Simulation summary

crystal, symmetry, method, calculated energy gap [eV], observed
ordered Ga₀.₇₅Al₀.₂₅N, "Cm, No. 8", GW (G₀W₀@r2SCAN), 4.1, "Ga0.75Al0.25N (alloy, P63mc): band gap = 3.95 eV (film, 106 nm, 300 K, spectroscopic ellipsometry)"